MACE-MPA-0 (machine-learned potential) gives Te (Pmma, #51) (remark: doubtful) a modulus of rigidity (Hill average) of 10.09 GPa, an aggregate Young's modulus Y (VRH) of 28.02 GPa, a single-crystal elastic constant C11 of 74.00 GPa, a single-crystal elastic constant C12 of 25.85 GPa, a single-crystal elastic constant C44 of 5.12 GPa and a VRH Poisson's ratio of 0.389. Measurements on Te (P3121) find a shear modulus of 16.7 GPa (polycrystal, 298 K) and a Young's modulus of 41 GPa. Measurements on Te (hexagonal, P3121) find a Poisson's ratio of 0.33. r²SCAN predicts that MgCdZnO3 (P3m1, #156) (remark: doubtful) has a harmonic mean of the directional hole effective masses of 1.108 m_e. HSE predicts that a 2D slab of InSbSeTe2 (remark: doubtful) has a VBM depth below vacuum of 5.8 eV. PBE+U gives Li2MgFeF7 (Ima2, #46) a volume of 12 Å³ per atom. vdW-DF2 gives Co2Ge (Pnma, #62) ((010) plane strained biaxially by +2%, remaining dimensions unchanged) a magnetic moment of 0.4 μB/atom. PET-MAD-S 1.6 (machine-learned potential) gives Cr3TaCN3 (P3m1) (+0.8% uniaxial strain along [0001]) an E_strained − E_unstrained of 1.113 meV atom⁻¹ and a uniaxial stress (tension positive) of 4.880 GPa. GGA-PBEsol predicts that PbFe2SnO6 (R3, #146) has a volume of 12 Å³ per atom. GGA-PBEsol gives cubic perovskite RbPbI3 (remark: doubtful) a ⟨ε∞⟩ of 6.600 and a directionally averaged long-wavelength refractive index of 2.569. In the lab, RbPbI3 (Pnma) shows an electronic permittivity of 4.82 (film, refractive index from interference). MACE-MPA-0 (machine-learned potential) gives ordered Zr0.25Ti0.75Si (Cmc2_1, #36) a minimum optical phonon frequency ω_min at the Γ point (imaginary modes negative) of 119.7 1/cm. GGA-PBEsol predicts that GdCu5 (P6/mmm) (-1% uniaxial strain along [11-20]) has an avg. transverse strain εT of 0.359 %. B3LYP gives GeTiO4 (F-43m, #216) (biaxial ε∥ = -3%, (001) plane) a computed min. direct gap of 6.363 eV. GFN1-xTB (tight binding) gives SbB5P6 (Cm, #8) an average DOS within approximately ±0.4 eV of the Fermi level of 0.121 states/eV per atom. r²SCAN predicts that MgGeO3 (P4mm) (at 0.5 GPa) has a CBM effective mass of 0.26 m_e. PBE+D3 gives ordered InP0.8As0.2 (R3m, #160) (biaxial ε∥ = -1.5%, (0001) plane) an E_strained − E_unstrained of 4.839 meV atom⁻¹ and an average in-plane stress (σxx + σyy)/2 (tensile > 0) of -1.973 GPa. PW91 gives Ir2Cu3Al3 (P-6m2, #187) an average DOS within approximately ±0.2 eV of the Fermi level of 0.410 states/eV per atom. GGA-PBEsol gives Cu2OS (P-6m2) (at 10 GPa) an a-axis lattice constant of 3.068 Å, a lattice constant c of 5.386 Å, a mass density of 6.626 g/cm^3, an average nearest-neighbor distance of 2.187 Å and an average Cu-site bond length (8 nearest neighbors) of 2.344 Å. GGA-PBEsol gives Cd2MnTe3 (Cm, #8) (uniaxially strained by +3% along [010]) an a-axis lattice constant of 7.660 Å, a cell length b of 4.662 Å, a lattice constant c of 10.91 Å, a mass density of 5.648 g/cm^3, an average nearest-neighbor distance of 2.734 Å and a shortest Cd–X distance (X in the first shell) of 2.787 Å. HSE06@PBE gives AgZn2GaO4 (P2/m) (at 4 GPa) a computed min. direct gap of 2.618 eV. r²SCAN gives cubic Cu2Se (Fm-3m, #225) a volume of 16 Å³ per atom. Experimentally, Cu2Se (F-43m) has a volume of 16.60 Å³/atom (diffraction). LAK predicts that K2SnWO6 (Fm-3m, #225) has a computed Eg of 3.3 eV. r²SCAN gives CsSnCl2Br (P4/mmm) (+3% biaxial strain in the (001) plane) an E_strained − E_unstrained of 11.00 meV atom⁻¹ and an average in-plane stress (σxx + σyy)/2 (tensile > 0) of 1.600 GPa. GW (G0W0@PBE) predicts that ordered Sc0.5Al0.5N (P4/mmm, #123) (sheared by +1.5% between the [100] and [001] axes) has a computed Eg of 1.8 eV. LDA predicts that NiAl (Pnma, #62) has an average DOS within approximately ±0.2 eV of the Fermi level of 0.355 states/eV per atom. LDA gives AgAlSeS (I2_12_12_1, #24) a computed Eg of 1.4 eV. SevenNet-0 (machine-learned potential) predicts that InSn2NbO6 (P4/mmm, #123) has a volume of 14 Å³ per atom. GGA-PBEsol predicts that Fe2CoPdB4 (Pm, #6) has a mass density of 8.052 g/cm^3, an average nearest-neighbor distance of 1.953 Å, an a-axis lattice constant of 4.039 Å, a cell length b of 3.033 Å, a lattice constant c of 5.398 Å and a lattice angle β of the conventional cell of 92.47 deg. WC gives BaPbSn2O6 (P4/mmm) (+0.5% uniaxial strain along [001]) a CBM effective mass of 0.19 m_e. GGA-PBE gives BiPd (R-3m) a mass density of 11.62 g/cm^3, an average nearest-neighbor distance of 2.908 Å, an a-axis lattice constant of 3.552 Å, a lattice constant c of 12.37 Å and a shortest interatomic distance involving Pd of 2.908 Å. Measurements on BiPd (sobolevskite, P63/mmc) find a density of 11.88 g/cm³ (X-ray density). GGA-PBE gives LaRuSi3 (I4mm) an average DOS within approximately ±0.2 eV of the Fermi level of 0.381 states/eV per atom, a direction-averaged Drude plasma frequency of 4.121 eV, a basal-plane Drude plasma energy ħω_p of 3.716 eV, a bare c-axis plasma frequency ωp,c of 4.830 eV, a ρ × λ (directional average) of 17.00 10⁻¹⁶ Ω m² and a ρ0λ within the basal plane of 20.78 10⁻¹⁶ Ω m². SCAN gives NaCl (at 4 GPa) a volume of 20 Å³ per atom. When NaCl (Fm-3m) at ambient pressure is measured, the volume is 22.43 Å³/atom (298 K, diffraction). GGA-PBE gives tiemannite (HgSe) a longitudinal wave speed cL in a polycrystal of 2.831 km s⁻¹, a polycrystalline shear wave velocity of 1.348 km s⁻¹ and a ΘD (elastic) of 143.6 K. Experimentally, it has a Debye temperature of 153 K (sphalerite, 0 K). LDA gives ordered Sc0.6In0.2Al0.2N (R3m, #160) (uniaxially strained by +2% along [1-100]) a computed min. direct gap of 1.495 eV.